| Crystal | Symmetry | Case | Functional | Remark | Result | expt. |
|---|---|---|---|---|---|---|
| NiP | Pbca | - | DFT (PBEsol) | - | average volume per atom 12.3 A^3/atom | volume = 12.72 Å³/atom (diffraction) |
| MoWSe2Te2 | Pmn2_1 | 2D sheet, thickness of 3 layers | DFT-LDA | doubtful | vacuum work function 4.63 eV | - |
| hcp silver(0001) surface | P6_3/mmc | 11.7-Å-thick slab | SCC-DFTB (tight binding) | - | electronic density of states near the Fermi level (within about 0.2 eV) 0.364 states/eV per atom | - |
| TiHfSr2O6(100) surface | I4/m | 8.4-Å-thick slab | PET-OMAD-S+D3(BJ) (machine-learned potential) | - | surface energy per unit area 1.63 J m⁻² | - |